Calculations on BaCaTi2O6 [Imm2, #44] (on the lattice of BaSrTi2O6) with GGA-PBEsol yield a calculated energy gap of 2.23 eV. Calculations on Ga2Al2P3As [Amm2, #38] with GGA-PBEsol yield a calculated energy gap of 1.22 eV. Calculations on BaAl2ZrO6 [R32, #155] with HSE06@PBE yield a calculated energy gap of 5.01 eV. Calculations on In6P5As [C222, #21] (-2.4% biaxial strain in the (001) plane) with GGA-PBE yield a calculated energy gap of 0.30 eV. With PBE0@PBE, we obtain for Mg2Zn2SSe3 [P3m1, #156] (+0.5% biaxial strain in the (0001) plane) a calculated energy gap of 3.64 eV. Experimentally, unstrained BiNiO3 (triclinic distorted perovskite, P-1) has a band gap of 1.1 eV (powder, soft X-ray emission and absorption). Calculations on bismuth nickel oxide [R3c, #161] (+1.5% biaxial strain in the (11-20) plane) with GGA-PBE yield a calculated energy gap of 0.00 eV. With GLLB-SC, we obtain for CaBe2As2 [P-3m1] (-2% uniaxial strain along [0001]) a calculated energy gap of 1.39 eV. With GW (G0W0@PBE), we obtain for ordered Ge0.75Si0.25 [R3m, #160] (+3.6% shear strain between [0001] and [11-20]) a calculated energy gap of 0.66 eV. Calculations on BAlAs2 [P3m1] with GW (G0W0@PBE) (remark: doubtful: the step to a band edge, which was taken from another method's bands, may not hold here) yield a calculated energy gap of 0.85 eV. With GGA-PBE, we obtain for Hf2Zr2NbN5 [I4/mmm, #139] (at 5 GPa) a calculated energy gap of 0.00 eV. With PBEsol+D3(BJ), we obtain for ordered Ge2.5Si0.5N4 [Pm, #6] a calculated energy gap of 2.20 eV. With PBE0, we obtain for hafnium germanate [C2/m, #12] (on the lattice of HfTiO4) a calculated energy gap of 5.94 eV. Calculations on RuMoN2 [P-3m1, #164] with GGA-PBE yield a calculated energy gap of 0.00 eV. As measured, NiWO4 (P2/c) has an optical gap of 3.0 eV (from a Tauc plot that assumes an indirect gap, at room temperature, by optical absorption, on a platelet of compacted powder). With mBJ, we obtain for nickel(II) tungstate [P2/c, #13] (-3.6% uniaxial strain along [001]) a calculated energy gap of 3.02 eV. Calculations on ordered In0.25Al0.75N [P3m1, #156] with GGA-PBE yield a calculated energy gap of 1.41 eV. Experimentally, Ba2ScTaO6 (Fm-3m) has a band gap of 4.66 eV (powder, diffuse reflectance). Calculations on Ba2ScTaO6 [Pmm2, #25] with GGA-PBEsol yield a calculated energy gap of 1.41 eV.